DFT results

Al2As4BGa (space group #111), biaxially strained by +1.2% in the (001) plane / DFT-PBEsol / volume: 20.6 Å³ per atom
GeLaO8SiTa (space group #119), biaxially strained by +0.75% in the (100) plane / PET-OMAD-S (machine-learned potential) / volume: 12.4 Å³ per atom
ZrSiC2 (space group P63mc) / PET-MAD-S 1.6+D3(BJ) (machine-learned potential) / volume: 13.3 Å³ per atom
AlN (space group #225) / DFT-PBE / volume: 8.4 Å³ per atom [experiment: AlN (P63mc): volume 10.43 Å³/atom (diffraction)]
ClF3 (space group Cmc21) / rev-vdW-DF2 (remark: doubtful) / volume: 15.2 Å³ per atom [experiment: ClF3 (P21/c): volume 16.09 Å³/atom (diffraction)]
AlO4Ta (space group #13), pressurized to 5 GPa / DFT-PBE / volume: 10.1 Å³ per atom [experiment: AlO4Ta (C2/m) at ambient pressure: volume 11.73 Å³/atom (diffraction)]
GaN6Sc5 (space group #187) / DFT (LDA) / volume: 12.4 Å³ per atom
Cl5Cu6I (space group #65) / DFT-PBEsol / volume: 17.0 Å³ per atom